At the r2SCAN+SOC level, a neutral Hf-site vacancy in Hf₆C (hafnium carbide) (space group P3̄1m) (28-atom cell, C-rich) (remark: doubtful: it includes the strain energy of another functional's geometry) shows a defect formation energy of 3.5 eV.
As measured, SrHfO3 (Pnma) has a band gap of 6.1 eV (film, spectroscopic ellipsometry). According to MS0, SrHfO₃ (strontium hafnium oxide) (space group Pnma) has a computed maximum gap around the Fermi energy of 4.637 eV and a computed energy of the lowest unoccupied state relative to the highest occupied state of 4.637 eV.
According to r2SCAN+SOC, the (010) surface of Ba3CaMg (space group Cmcm) (12.1 Å film) has a DOS near EF (about ±0.2 eV) of 1.494 states/eV per atom.
At the r2SCAN+D3(BJ)-ATM+SOC level, vanadium incorporated on the Zr sublattice (12-fold site) in Zr₅Te₄ (zirconium telluride) (space group I4/m) (1 in 15) (remark: doubtful: it includes the strain energy of another functional's geometry) shows a substitutional energy of 1.2 eV.
At the DFT-r2SCAN level, Ga substituting for Si (site 5 of 5) in HfCo2NiSi5 (space group P3m1) (1 in 20) shows a DOS near EF (about ±0.4 eV) of 0.376 states/eV per atom.
According to DFT-HSE06, a (100) slab of Ag-In-Sn compound Ag₂In₂Sn (space group P4/mbm) (12.3 Å film) has a computed bandgap of 0.0 eV.
According to DFT (LDA), CuSnO₃ (copper tin oxide) (space group R3̄) has a magnetization M of 0.2 Bohr magnetons per atom.
Experiment gives undoped BN (hexagonal, P63/mmc) a band gap of 5.97 eV (single crystal). According to DFT-PBEsol, Ni incorporated on the B sublattice in wurtzite BN (1 in 36) has a computed maximum gap around the Fermi energy of 3.213 eV and a computed energy of the lowest unoccupied state relative to the highest occupied state of 0.312 eV.
According to GAM, neutral I on the Bi site in Bi₂ErIO₄ (space group P4/mmm) (32-atom cell) has a total spin moment ms of the cell of 12 Bohr magnetons and a max. atomic spin moment ms of 2.616 Bohr magnetons.
According to DFT-PBEsol, the (010) surface of InAl2P2As (space group Cm) (8.0 Å film) has a surface energy per unit area of 0.8 J/m².
According to DFT-HSE06, the (010) surface of MnCu2Zn6 (space group C2/m) (5.7 Å film) (remark: not the ground state) has a computed bandgap of 0.0 eV.
At the DFT-HSE06 level, Pd incorporated on the Ir sublattice (site 1 of 2) in Ti-Ir-Al compound Ti₆Ir₇Al₁₆ (space group Fm3̄m) (1 in 7) shows a substitutional energy of 0.0 eV.
At the PBEsol+SOC level, the scheelite-type GeO₄U (001) surface (8.2 Å film) shows a surface energy per unit area of 1.0 J/m².
At the DFT-PBEsol level, Pb incorporated on the Ga sublattice in Rh-Ni-Ga compound Rh₃NiGa₂ (space group P4/mmm) (1 in 8) shows a DOS near EF (about ±0.4 eV) of 0.842 states/eV per atom, a DOS spin polarization near EF of -31.31 %, a total spin moment ms of the cell of 4.939 Bohr magnetons and a max. atomic spin moment ms of 0.742 Bohr magnetons.
In experiments on GaS (3-layer polytype, R-3m), the band gap is 2.55 eV (film, room-temperature photoluminescence). At the DFT-HSE06 level, Re incorporated on the Ga sublattice in GaS (gallium sulfide) (space group R3̄m) (1 in 14) shows a computed maximum gap around the Fermi energy of 1.587 eV and a computed energy of the lowest unoccupied state relative to the highest occupied state of 1.587 eV.
At the DFT-HSE06 level, the (001) surface of Ca2NbN3 (space group C2/c) (7.9 Å film) shows a computed lowest direct band-gap energy E_dir of 2.696 eV.
According to DFT-r2SCAN, the La-Ir-Pt-Ga compound La₂IrPt₃Ga₄ (space group C222) has a DOS near EF (about ±0.4 eV) of 0.533 states/eV per atom.
At the HSEsol level, a (100) slab of Pt-Ni compound Pt₄Ni₅ (space group I4/mmm) (7.8 Å film) (remark: doubtful: the cells may be in different spin or electronic states, so their differences needn't come from the stated change) shows a work function φ of 4.5 eV.
At the DFT-PBEsol level, the Sc₃Se₂Si (010) surface (space group C2/c) (17.2 Å film) shows a DOS near EF (about ±0.2 eV) of 0.410 states/eV per atom.
At the DFT-r2SCAN level, Sc₂S₃ (scandium sulfide) (space group Fddd) shows a volume of 21 Å^3/atom.
According to r2SCAN+D3(BJ), neutral Sc on the Ag site (14-fold site) in Sc-Ag-Al compound Sc₅Ag₄Al (space group P4/mmm) (40-atom cell, from the pure elements) (remark: doubtful: it includes the strain energy of another functional's geometry) has a defect formation energy of 1.2 eV.
According to DFT-r2SCAN, Pd₂Te₃ (palladium telluride) (space group P3̄m1) has a DOS near EF (about ±0.4 eV) of 0.502 states/eV per atom.
At the r2SCAN+rVV10 level, In8AlGaAs10 (space group Cm) (remark: doubtful: it includes the strain energy of another functional's geometry) shows a ΔE_mix vs. Imm2 In₄AlAs₅ and Imm2 In₄GaAs₅ of 0.197 meV/atom.
According to DFT-PBEsol, BaLaNiO₆Ru (space group I4̄) has a volume of 12 Å^3/atom.